Calculated properties

compound & symmetry & system & theory & ρ(300 K) [μΩ-cm] & measured \\
\hline
WIr & P4/mmm, no. 123 & - & r2SCAN & 8 & - \\
VWIrPt & Pmmm, no. 47 & on the lattice of VWIrNi & r2SCAN & 8 & - \\
PdNi3Si4 & Amm2 & +1% biaxial strain in the (100) plane & PBEsol & 13 & - \\
PtZn₂Ga & P6₃/mmc, no. 194 & - & PBEsol & 13 & - \\
MgPtAs & F-43m & - & r2SCAN & 28 & - \\
Sr₃InO & Pm3̄m, no. 221 & +1% biaxial strain in the (001) plane & r2SCAN & 67 & - \\
TiSiTa₂C₄ & P2/m, no. 10 & - & PBEsol & 20 & - \\
Ru₃Ir & Pmm2, no. 25 & - & r2SCAN & 7 & - \\
TiPtPd₂ & Cmcm, no. 63 & - & r2SCAN & 26 & - \\
bcc Ta & - & -1.2% uniaxial strain along [111] & PBEsol & 13 & unstrained Ta (Im-3m): resistivity 13.5 μΩ cm (bulk) \\
TaAlB & Cmcm, no. 63 & on the lattice of MoAlB & r2SCAN & 13 & - \\
TiAuZn₂ & Fm3̄m, no. 225 & - & PBEsol & 52 & - \\
IrNiGe & P4/nmm, no. 129 & - & PBEsol & 73 & - \\
Ti₃C₂ & R3̄c, no. 167 & - & r2SCAN & 63 & - \\
Hf₂Co & I4/mcm, no. 140 & - & r2SCAN & 83 & - \\
PtPdNi₂Si₂ & P4mm, no. 99 & - & r2SCAN & 11 & - \\
HfScZn₂ & Fm3̄m, no. 225 & on the lattice of HfTiZn2 & r2SCAN & 34 & - \\
Pd2AgCu3 & P4/mmm & - & PBEsol & 3 & - \\
PtPd₂Cu & Cmmm, no. 65 & - & r2SCAN & 7 & - \\
AgAl₆ & C2/m, no. 12 & - & r2SCAN & 6 & - \\
YCuAu₄ & R3m, no. 160 & - & PBEsol & 50 & - \\
HfTi₃N₄ & Pmmm, no. 47 & - & r2SCAN & 25 & - \\
Ti₂SiSn & I4̄m2, no. 119 & - & r2SCAN & 43 & - \\
SrAgGe₃ & I4mm, no. 107 & - & PBEsol & 26 & - \\
TiNiSi2 & Pmn21 & - & PBEsol & 44 & - \\
LuNi₂B₂C & I4/mmm, no. 139 & +0.5% uniaxial strain along [001] & PBEsol & 39 & unstrained LuNi2B2C (I4/mmm): resistivity 36 μΩ cm (single crystal, 300 K, dc transport) \\
CoNi₃Si₈ & Pm3̄m, no. 221 & -1.5% uniaxial strain along [110] & r2SCAN & 8 & - \\
WMoRu3Ag3 & Amm2 & on the lattice of WMoRu3Ir3 & PBEsol & 34 & - \\
W₂MoAl & P4₂/mmc, no. 131 & - & PBEsol & 21 & - \\
ScZrIn & I4mm, no. 107 & - & r2SCAN & 33 & - \\
Mg₂InN & R3̄m, no. 166 & - & r2SCAN & 30 & - \\
ZrTaB₄ & P6/mmm, no. 191 & 2 + 2 superlattice & r2SCAN & 10 & - \\